We ran r2SCAN on Mg2ZnHgSTe3 (space group Pmm2, No. 25) and found that its mean atomic volume is 29.8 Å3/atom.
When L12 AgPd3 is calculated with PBE, the mean atomic volume is 15.8 Å3/atom.
When Cu2NiSn (space group Cmcm, No. 63) is calculated with MACE-MPA-0 (machine-learned potential), the mean atomic volume is 13.8 Å3/atom. Measurements on Cu2NiSn (Fm-3m) find a volume of 13.26 Å³/atom (diffraction).
We ran PBEsol on BeTiB (space group P-6m2, No. 187) and found that its mean atomic volume is 9.6 Å3/atom.
When rhombohedral Ni3S2 is calculated with revPBE, the mean atomic volume is 13.9 Å3/atom. In experiments on it, the volume is 13.50 Å³/atom (diffraction).
When Sc5Al2InN8 (space group Cmm2, No. 35) is calculated with PBEsol, the mean atomic volume is 10.7 Å3/atom.
When alpha-ThSiO4 is calculated with PET-OMat-S (machine-learned potential), the mean atomic volume is 13.7 Å3/atom. Experiment gives it a volume of 13.43 Å³/atom (diffraction).
When ZrTaSiGe (space group Pmmm, No. 47) is calculated with PET-OMAD-S (machine-learned potential), the mean atomic volume is 17.0 Å3/atom.
We ran PBEsol on Cr2AsSb (space group Pmn21) and found that its mean atomic volume is 16.9 Å3/atom.
We ran PET-OMat-S+D3(BJ) (machine-learned potential) on HfZrSnSe6 (space group P312, No. 149) and found that its mean atomic volume is 25.0 Å3/atom.
When In6P2As3Sb (space group Cm, No. 8) is calculated with GFN1-xTB (tight binding), the mean atomic volume is 28.4 Å3/atom.
We ran r2SCAN on rutile WO2 (space group P42/mnm, No. 136) and found that its mean atomic volume is 11.0 Å3/atom. Experiment gives WO2 (P21/c) a volume of 11.09 Å³/atom (diffraction).
We ran PET-OMat-S+D3(BJ) (machine-learned potential) on ordered PtSe0.25S1.75 (space group P3m1, No. 156) and found that its mean atomic volume is 17.6 Å3/atom.
When Ca2Sn2SiGeO10 (space group C2, No. 5) is calculated with LDA, the mean atomic volume is 12.1 Å3/atom.
When CuInTe2 (space group P-4m2, No. 115) is calculated with PET-OMat-S+D3(BJ) (machine-learned potential), the mean atomic volume is 26.7 Å3/atom. As measured, CuInTe2 (I-42d) has a volume of 29.33 Å³/atom (diffraction).
We ran LDA on Ga4P2SbAs (space group I-4, No. 82) and found that its mean atomic volume is 22.3 Å3/atom.
When ilmenite-type NaNbO3 is calculated with MACE-MPA-0 (machine-learned potential), the mean atomic volume is 13.5 Å3/atom. As measured, it has a volume of 12.83 Å³/atom (diffraction).
When ZrVS8 (space group P422) is calculated with SevenNet-l3i5 (machine-learned potential), the mean atomic volume is 19.5 Å3/atom.
We ran PBE on Zn4Sn3GeO12 (space group Cm, No. 8) and found that its mean atomic volume is 16.5 Å3/atom.
We ran PBE on ilmenite-type ZnSnO3 and found that its mean atomic volume is 11.9 Å3/atom.
When zinc-blende Si0.5Ge0.5 (space group F-43m, No. 216) is calculated with LDA, the mean atomic volume is 21.1 Å3/atom.
We ran PBE on hexagonal MoSi2 and found that its mean atomic volume is 13.6 Å3/atom. When MoSi2 (I4/mmm) is measured, the volume is 13.42 Å³/atom (diffraction).
When Ag3NbS4 (space group P-43m, No. 215) is calculated with PBEsol, the mean atomic volume is 26.0 Å3/atom.
We ran r2SCAN on In2Al5GaAs8 (space group Imm2) and found that its mean atomic volume is 24.2 Å3/atom.
When NaAgCo2O4 (space group C2/m, No. 12) is calculated with PBE, the mean atomic volume is 10.3 Å3/atom.
We ran EAM (force field) on Au2Ag (space group P-3m1, No. 164) and found that its mean atomic volume is 16.9 Å3/atom.
We ran PBEsol on ZrWC2 (space group P-6m2) and found that its mean atomic volume is 11.5 Å3/atom.
When RuAg (space group R-3m, No. 166) is calculated with PBE, the mean atomic volume is 15.6 Å3/atom.
We ran PBEsol on Ga2AlNP2 (space group Imm2) and found that its mean atomic volume is 16.6 Å3/atom.
When Cd8Te6SeS (space group F-43m) is calculated with PET-OMAD-S (machine-learned potential), the mean atomic volume is 32.2 Å3/atom.
We ran r2SCAN+rVV10 on BiTeCl (space group P63mc, No. 186) and found that its mean atomic volume is 33.1 Å3/atom.
When B20 CoSi (space group P213) is calculated with PBE, the mean atomic volume is 10.9 Å3/atom.